## TiMo2PtS8 (space group P3m1, no. 156), +2% biaxial strain in the (0001) plane
optB88-vdW results
electronic density of states near the Fermi level (within about 0.4 eV): 0.317 states/eV per atom

## RuNi3Si8 (space group Cmmm, no. 65)
GGA-PBE results
a-axis length: 7.814 Å
b-axis lattice constant: 10.96 Å
unit cell dimension c: 3.879 Å
theoretical density: 5.018 g/cm³
⟨d_NN⟩: 2.367 Å

## Ni3In2Bi2 (space group C2/m)
GGA-PBEsol results
electronic density of states near the Fermi level (within about 0.2 eV): 0.494 states/eV per atom

## CuBiPCl (space group P3m1, no. 156)
DFT-LDA results
remark: doubtful: the cell is unstable against strain in DFT
second-order elastic constant C44: 16.05 GPa
ν_VRH: 0.363

## ZrSe (space group P63/mmc, no. 194)
r²SCAN results
remark: without LO-TO splitting
highest phonon wavenumber at q = 0 (without LO–TO splitting): 219 cm^-1

## tetragonal FeTe (space group P4/nmm)
MACE-MPA-0 (machine-learned potential) results
remark: doubtful: it includes the strain energy of another functional's geometry
formation energy from the elements: -0.06 eV atom⁻¹

## Al3Te4 (space group Fd-3m)
r²SCAN results
theoretical density: 4.992 g/cm³
⟨d_NN⟩: 2.707 Å
a-axis length: 11.63 Å
average distance from the Al site to the atoms in its nearest-neighbour shell: 2.787 Å

## CuV2O4 (space group P-1, no. 2)
PBE+U results
a-axis length: 5.964 Å
b-axis lattice constant: 6.015 Å
unit cell dimension c: 6.018 Å

## Te2MoO9 (space group Cmmm)
GGA-PBE results
theoretical density: 4.529 g/cm³
⟨d_NN⟩: 1.920 Å
a-axis length: 7.353 Å
b-axis lattice constant: 12.86 Å
unit cell dimension c: 3.840 Å
mean Te-site bond distance (CN = 6): 1.941 Å

## β-indium(II) selenide
PBE+D3(BJ) results
remark: without LO-TO splitting
highest phonon wavenumber at q = 0 (without LO–TO splitting): 223 cm^-1
expt.: highest zone-centre phonon 227 cm⁻¹ (micro-Raman at room temperature)

## Ti5Cr2Pd21 (space group P-3m1)
GGA-PBE results
largest on-site spin moment: 3.120 μ_B

## Pd12Sn3Sb (space group Pmm2, no. 25), on the lattice of Cu12Sn3Sb
r²SCAN results
⟨d_NN⟩: 2.644 Å
mean Pd-site bond distance (CN = 12): 2.719 Å

## orthorhombic strontium zirconium trioxide (space group Pnma, no. 62), -3% uniaxial strain along [010], other dimensions held
PBE0@PBE results
theoretical minimum vertical band gap: 6.498 eV

## ordered Si1.5Ge0.5Pd (space group F222, no. 22)
PET-OMat-S (machine-learned potential) results
remark: doubtful: it relaxed to a cell whose proportions differ from the given one's by over 8%
volume per atom: 15.8 A^3/atom

## WTiC (space group R3m, no. 160)
optB88-vdW results
volume per atom: 12.7 A^3/atom

## Tl2MnGaF7 (space group Imma, no. 74)
PBE+U results
net magnetic moment μ: 0.00 μB per atom

## VNI (space group Cmmm, no. 65), at 6 GPa
HSEsol results
theoretical energy gap: 0.00 eV

## rock-salt vanadium(IV) carbide (space group Fm-3m, no. 225), at 5 GPa
optB88-vdW results
electronic density of states near the Fermi level (within about 0.2 eV): 0.573 states/eV per atom
average Fermi velocity: 4.581 10⁵ m/s

## Ba2ZrTiO6 (space group P4mm), +1% uniaxial strain along [100]
DFT-LDA results
unit cell dimension c: 4.112 Å
theoretical density: 6.327 g/cm³
⟨d_NN⟩: 2.117 Å
d_min(Ti–first shell): 1.803 Å
longest Ti bond length in the first coordination shell: 1.959 Å
average transverse strain: -0.266 %

## dialuminum trisulfide (space group Cc, no. 9)
HSE06@PBE results
theoretical energy gap: 4.02 eV
expt.: Al2S3 (P61): band gap 4.1 eV

## Co3PdSi4 (space group R3, no. 146), at 16 GPa
GGA-PBEsol results
(V − V_0)/V_0: -5.987 %

## hcp Mg (space group P63/mmc), at 0.5 GPa
GGA-PBE results
volume per atom: 22.6 A^3/atom
expt.: Mg (P63/mmc) at ambient pressure: volume 23.24 Å³/atom (diffraction)

## ordered Sn0.5Si0.5C (space group P-4m2, no. 115)
GGA-PBEsol results
remark: without LO-TO splitting
highest phonon wavenumber at q = 0 (without LO–TO splitting): 706 cm^-1

## MgInAlO4 (space group Imma)
MACE-MPA-0 (machine-learned potential) results
arithmetic mean of the Voigt and Reuss shear moduli: 76.07 GPa
VRH Young's modulus: 196.5 GPa

## θ-tantalum(III) nitride
PBE+SOC results
electronic density of states near the Fermi level (within about 0.2 eV): 0.024 states/eV per atom

## SrHfC3N6 (space group R3)
GGA-PBEsol results
remark: doubtful
reciprocal of the direction-averaged inverse hole effective mass: 1.911 m0

## In2ScGaO6 (space group P-6m2, no. 187)
GGA-PBEsol results
arithmetic mean of the Voigt and Reuss shear moduli: 67.27 GPa
VRH Young's modulus: 178.8 GPa
second-order elastic constant C11: 267.9 GPa
second-order elastic constant C12: 160.4 GPa
second-order elastic constant C13: 113.8 GPa

## CuAu-type LiBi, at 2 GPa
GGA-PBEsol results
softest optical mode frequency at q = 0 (negative if unstable): 211.6 cm^-1

## NbPt3S6Se2 (space group P2/m, no. 10), at 6 GPa
GGA-PBE results
remark: doubtful
electronic density of states near the Fermi level (within about 0.4 eV): 0.365 states/eV per atom

## 2H-niobium(IV) sulfide, at 2 GPa
GFN1-xTB (tight binding) results
remark: without LO-TO splitting
highest phonon wavenumber at q = 0 (without LO–TO splitting): 356 cm^-1
expt.: NbS2 (3-layer polytype, R3m) at ambient pressure: highest zone-centre phonon 450 cm⁻¹ (Raman spectroscopy)

## CdSiBi2 (space group P3m1, no. 156)
GGA-PBEsol results
formation energy from the elements: 0.35 eV atom⁻¹

## monoclinic NiP2 (space group C2/c), +1.6% biaxial strain in the (100) plane, other dimensions held
GGA-PBEsol results
remark: doubtful: the k-points may have missed a band edge, or a crossing of bands
reciprocal of the direction-averaged inverse hole effective mass: 0.330 m0